| Compound | Symmetry | System | Functional | Remark | Result | measured |
|---|---|---|---|---|---|---|
| CaPAsO6 | P312 | - | SevenNet-0 (machine-learned potential) | - | ΔH_f -2.1 eV/atom | - |
| LuSbO4 | P21/c | - | HSE06 | - | mean atomic volume 12 Å³ per atom | - |
| B1 thallium monochloride | - | +2% biaxial strain parallel to (110) | HSE06 | without LO-TO splitting | highest Γ-point phonon frequency 61 cm⁻¹ | unstrained TlCl (Pm-3m): zone-centre TO phonon = 63 cm⁻¹ (infrared reflectivity oscillator fit) |
| C5H10N2O6 | P21 | - | rVV10 | - | frequency of the lowest Γ-point optical mode (negative values denote imaginary frequencies) 61.77 cm⁻¹ | - |
| Cd6OTe5 | P3m1 | - | PBEsol | doubtful: the gap is so narrow that the bands may be crossed or inverted | calculated minimum direct band gap 0.027 eV | - |
| SrPb2Te2Se | Immm | - | PBEsol | - | ΔH_f -0.9 eV/atom | - |
| KGaGeO4 | I-4 | uniaxial strain ∥ [110]: -3%, transverse dimensions constant | r2SCAN | - | nearest-neighbor distance averaged over all atoms 1.871 Å; minimum first-shell distance around Ge 1.718 Å; distance from germanium to the furthest atom in its first coordination sphere 1.801 Å | - |
| hafnium telluride Hf3Te2 | I4/mmm | - | r2SCAN+D3(BJ) | - | mean atomic volume 25 Å³ per atom | - |
| strontium digallide (SrGa2) | P6/mmm | - | MACE-MPA-0 (machine-learned potential) | - | frequency of the lowest Γ-point optical mode (negative values denote imaginary frequencies) 85.54 cm⁻¹ | - |
| cesium iridium fluoride CsIrF6 | R-3m | - | SCAN | - | spin polarization ratio near the Fermi energy -100 %; maximum site-projected spin moment 1.281 μB | - |
| yttrium dicarbide (YC2) | C2/c | - | HSE06 | - | mean atomic volume 14 Å³ per atom | YC2 (I4/mmm): volume = 13.95 Å³/atom (diffraction) |
| lead ferrotantalate (Pb2FeTaO6) | Pmm2 | uniaxial [001] strain of -1% | r2SCAN | not the ground state; doubtful: the gap is so narrow that the bands may be crossed or inverted | calculated band gap E_g 0.0 eV | - |
| C6H16O14 | P-1 | -1.5% biaxial strain parallel to (001) | rVV10 | - | lattice parameter along the a axis 6.044 Å; b-axis lattice constant 6.839 Å; cell parameter along the c axis 7.298 Å; calculated density 2.000 g/cm^3; nearest-neighbor distance averaged over all atoms 1.063 Å; minimum first-shell distance around H 0.984 Å | - |
| gamma-selenious anhydride | - | [001], [100] shear strain component = +3.6% | HSE06+D3(BJ) | - | calculated band gap E_g 5.1 eV | - |
| Mn6Ge2P | P-62m | FM ordering | AM05 | doubtful: it includes the strain energy of another functional's geometry | ΔH_f -0.3 eV/atom | - |
| calcium lead copper oxide CaPbCu4O6 | Pmm2 | - | GAM | - | electronic density of states near the Fermi level (within about 0.4 eV) 0.347 states/eV per atom | - |
| GeBi2Sb2S7 | P-3m1 | - | LDA | - | shear modulus (VRH average) 33.34 GPa; polycrystalline Young's modulus (Hill) 81.79 GPa; c11 115.3 GPa; c12 31.13 GPa; c13 29.76 GPa; c33 59.30 GPa | - |
| intermetallic NbCo2 | P63/mmc | -3% biaxial strain parallel to (10-10) | PBEsol | - | cell parameter along the c axis 7.421 Å; calculated density 9.862 g/cm^3; nearest-neighbor distance averaged over all atoms 2.411 Å; minimum first-shell distance around Nb 2.667 Å; distance from niobium to the furthest atom in its first coordination sphere 2.922 Å; lattice strain Δd/d_0 of the (10-10) planes 2.573 % | - |
| intermetallic Mn3CoGa4 | P4/mmm | +1% biaxial strain parallel to (110) | PBEsol+DMFT | - | largest paramagnetic-state d-shell local moment at long times 2.676 μB; largest unscreened (instantaneous) d-shell local moment 3.059 μB | - |
| Pb3CdSe4 | Amm2 | at 4 GPa | HSE06 | - | calculated minimum direct band gap 1.071 eV; median energy of optical excitations 3.266 eV | - |
| Cu3CS4 | I-42m | -0.5% uniaxial strain along [001] | PBEsol | doubtful: the average over energy may be far from the value at the Fermi level itself, and can even change the other way | electronic density of states near the Fermi level (within about 0.2 eV) 0.615 states/eV per atom | - |
| C6Br6 | P21/c | - | PET-OMAD-S+D3(BJ) (machine-learned potential) | - | mean atomic volume 19 Å³ per atom | - |
| ordered AlAs0.25Sb0.75 | Fmm2 | - | PET-OMat-S+D3(BJ) (machine-learned potential) | - | mean atomic volume 27 Å³ per atom | - |
| cobalt nickel silicide CoNi3Si4 | Pmc21 | -3% biaxial strain parallel to (001) | PBEsol | - | electronic density of states near the Fermi level (within about 0.4 eV) 0.283 states/eV per atom; energy difference ΔE with respect to the unstrained lattice 19.30 meV per atom; average in-plane normal stress (+ tensile, − compressive) -9.167 GPa | - |
| intermetallic Cd3Dy | I4/mmm | uniaxial [110] strain of +2.4% | PBEsol | - | magnetic moment 0.0 μB/atom | - |
| Pb2Ge3C | Cm | at 8 GPa | PBEsol | - | electronic density of states near the Fermi level (within about 0.2 eV) 0.118 states/eV per atom | - |
| calcium hafnium tin oxide Ca3HfSnO7 | I4mm | - | MACE-MPA-0 (machine-learned potential) | - | ΔH_f -2.9 eV/atom | - |
| intermetallic SrAuBi | I41md | - | PBEsol | - | mean atomic volume 30 Å³ per atom | SrAuBi (P63/mmc): volume = 28.80 Å³/atom (diffraction) |
| strontium astatide (SrAt2) | P-3m1 | in the CaAt2 lattice | r2SCAN+D3(BJ) | - | c33 34.15 GPa; c44 9.83 GPa; Poisson's ratio (Hill) 0.318 | - |
| lanthanum molybdenum oxide La6MoO12 | R-3 | - | PET-OMat-S (machine-learned potential) | - | frequency of the lowest Γ-point optical mode (negative values denote imaginary frequencies) 89.51 cm⁻¹ | - |
| MoRuSi | P-6m2 | - | PBEsol | - | frequency of the lowest Γ-point optical mode (negative values denote imaginary frequencies) 128.1 cm⁻¹ | - |
| intermetallic Ag12Sn3Au | Fmm2 | - | HSE06 | - | calculated band gap E_g 0.0 eV | - |